First-principles data

Formula & Space group & System & Method & Remark & Computed lowest direct band-gap energy E_dir [eV] & experiment \\
\hline
sodium platinum chloride Na2PtCl6 & Fm-3m & - & HSE06@PBE & - & 2.995 & - \\
Li3AgAuCl5 & Imm2 & - & LDA & - & 1.654 & - \\
cadmium mercury sulfide CdHgS2 & P-4m2 & - & r²SCANh & - & 1.233 & - \\
HfSi3C4 & P3m1 & - & HSE06 & - & 1.628 & - \\
ScAgS2 & R3m & - & HSE06 & - & 3.065 & - \\
RbNbN2 & R-3m & - & PW91 & - & 1.287 & - \\
Pb2InPO6 & P4/mmm & - & LDA & - & 0.855 & - \\
barium zirconium tin oxide Ba2ZrSnO6 & P4/mmm & - & HSE06@PBE & - & 5.428 & BaZr0.5Sn0.5O3 (alloy, Pm-3m): band gap 4.2 eV (UV-vis diffuse reflectance at room temperature) \\
marcasite-type ruthenium diarsenide & Pnnm & biaxially strained by +3% in the (001) plane & WC & - & 0.726 & - \\
ScInAl2N4 & Pm & +1.5% biaxial strain in the (100) plane & PBE & - & 2.163 & - \\
SnGeO2 & - & nanosheet, +2.4% uniaxial strain along the shortest lattice vector & HSEsol & - & 4.016 & - \\
In3Ga3As5Sb & Pm & sheared by +1.5% between the [001] and [010] axes & HSE06 & doubtful: the gap is so narrow that the bands may be crossed or inverted & 0.144 & - \\
titanium dioxide-II & - & under an applied pressure of 6 GPa & B3LYP & - & 4.587 & TiO2 (anatase, I41/amd) at ambient pressure: smallest direct gap 3.5 eV \\
Cd2Zn2S3Se & R3m & +3% uniaxial strain along [0001] & WC & - & 0.162 & - \\
high cristobalite (silica) & - & biaxially strained by +2% in the (110) plane & HSE06 & - & 6.889 & unstrained SiO2 (P42/mnm): optical gap 8.75 eV (single crystal, 290 K, optical absorption threshold) \\
CaI2 & Pnnm & - & PW91 & - & 3.424 & - \\